Computed values

With LDA, we obtain for CuSbS2 (space group P3m1) (remark: without LO-TO splitting) a highest Γ-point phonon frequency of 344 cm^-1. Experimentally, CuSbS2 (chalcostibite, Pnma) has a highest zone-centre phonon of 335 cm⁻¹ (film, Raman).
Calculations on Hf2SnGeO8 (space group Cmmm) with GGA-PBEsol (remark: without LO-TO splitting) yield a highest Γ-point phonon frequency of 781 cm^-1.